crystal	symmetry	system	observed	functional	remark	result
fcc ruthenium metal (111)	-	film thickness 19.8 Å	bulk Ru (hexagonal, P63/mmc): band gap = 0 eV (a metal, no gap)	DFT-PBE	-	calculated bandgap energy 0.00 eV
lautite (CuAsS)	-	substitutional Se impurity at the S site, substituted fraction x = 1/8	-	r2SCAN+SOC	doubtful: it includes the strain energy of another functional's geometry	ΔE_sub 0.27 eV
FeB-type TiSi	Pnma	-	formation enthalpy = -143 kJ/mol (mass spectrometry)	vdW-DF-C09	doubtful: it includes the strain energy of another functional's geometry	formation energy from the elements -0.82 eV atom⁻¹
TiInAlMgN4	No. 156	neutral Mg vacancy defect, pure-element reservoirs, 32-atom supercell	-	DFT-PBEsol	-	defect formation enthalpy ΔHf 5.09 eV